- VReS4, sheet: hybrid DFT (HSE06) calculated bandgap energy 1.70 eV
- Co3Ge2Hf3Si in P-6, hexagonal: DFT (LDA) calculated bandgap energy 0.00 eV
- ordered InSe0.5S0.5 in Pm, monoclinic, (001) biaxial strain, ε = +1.2%: HSE06@PBE calculated bandgap energy 0.91 eV
- Au2MgS4Si in Pmn21, orthorhombic: PBE0 calculated bandgap energy 3.49 eV
- FeNbO6Pb2 in Pmm2, orthorhombic, ferromagnetic (100) planes stacked antiferromagnetically: DFT (r2SCAN) calculated bandgap energy 1.34 eV [experiment: PbFe0.5Nb0.5O3 (perovskite, Cm): band gap 2.67 eV (ceramic)]
- zinc-blende ZnTe: GW (G0W0 from PBE) calculated bandgap energy 1.90 eV [experiment: band gap 2.26 eV (bulk)]
- S8VW3 in P-6m2, hexagonal: rev-vdW-DF2 calculated bandgap energy 0.00 eV
- AlAs4In5P2 in Pm, monoclinic, (001) biaxial strain, ε∥ = -2.4%, ε⊥ = 0: DFT (PBE) calculated bandgap energy 0.16 eV
- Al2PtTi in Fm-3m, cubic, under uniaxial strain of -0.5% in the [110] direction: DFT (PBE) calculated bandgap energy 0.00 eV
- ordered Cs0.25K0.75Cl in Pm-3m, cubic, (001) biaxial strain, ε = -0.8%: hybrid DFT (HSE06) calculated bandgap energy 5.82 eV
- Ga2Ge3Te6 in R3m, rhombohedral, (0001) biaxial strain, ε = +1%: vdW-DF-cx calculated bandgap energy 0.00 eV
- 4H-Si in P63/mmc: DFT (LDA) calculated bandgap energy 0.50 eV [experiment: Si (cubic, Fd-3m): band gap 1.11 eV]
- AuLiSn2 in P-3m1, trigonal, under uniaxial strain of -0.5% in the [0001] direction: DFT (r2SCAN) calculated bandgap energy 0.00 eV
- O7Pb2Sb2 in Fd-3m, cubic, under uniaxial strain of -1% in the [110] direction: DFT (PBE) calculated bandgap energy 0.00 eV
- ordered Li3OCl0.5Br0.5 in P4/mmm, tetragonal, under uniaxial strain of +3.6% in the [001] direction: HSE06@PBE calculated bandgap energy 5.94 eV
- FeNi2ZnAl2 in Pm: DFT (PBE) calculated bandgap energy 0.00 eV
- ordered InGa0.5Al0.5O3 in R3, rhombohedral, under 8 GPa pressure: PBE+D3 calculated bandgap energy 2.20 eV
- Si4TaTi2V in Pmm2, orthorhombic, under 12 GPa pressure: DFT (PBEsol) calculated bandgap energy 0.00 eV
- NOTa in C2/m, monoclinic, (001) biaxial strain, ε = +1.6%: PBE0@PBE calculated bandgap energy 4.13 eV [experiment: unstrained NOTa (C2/m): band gap 2.03 eV (powder, optical)]
- Ga3Hf5 in P63/mcm, hexagonal, (0001) biaxial strain, ε = -2.4%: DFT (PBE) calculated bandgap energy 0.00 eV
- CaCo2Se4 in Fd-3m, cubic: DFT (r2SCAN) calculated bandgap energy 0.95 eV
- AlB4Ta in Pmmm, orthorhombic: r²SCAN+SOC calculated bandgap energy 0.00 eV
- N3W2Zr in I4/mmm, tetragonal, at the lattice parameters of ZrTi2N3: DFT (PBE) calculated bandgap energy 0.00 eV
- O2SnZn in P4mm, tetragonal: LDA+U calculated bandgap energy 1.42 eV
- Al2GaIn3P6 in P3m1, trigonal, sheared by +1.12% between the [11-20] and [0001] axes: HSE06@PBE calculated bandgap energy 1.61 eV
- HgCd3S2Se2 in P3m1: HSE06@PBE calculated bandgap energy 1.09 eV
- zinc-blende ZnS in F-43m: DFT (r2SCAN) calculated bandgap energy 2.73 eV [experiment: band gap 3.66 eV (zincblende, 300 K, direct)]
- ordered InP0.375As0.625 in Pm, monoclinic, Pm configuration, 46% heteroatomic pairs: hybrid DFT (HSE06) calculated bandgap energy 0.71 eV
- IPdSb in Pca21, orthorhombic, (001) biaxial strain, ε = -1.5%: rev-vdW-DF2 calculated bandgap energy 0.00 eV
- GeBiInTe4, sheet: WC calculated bandgap energy 0.41 eV
- sinoite (disilicon dinitride oxide): HSE06@PBE calculated bandgap energy 6.40 eV
- trigonal potassium fluorogermanate, under uniaxial strain of -1% in the [0001] direction: DFT (PBEsol) calculated bandgap energy 6.03 eV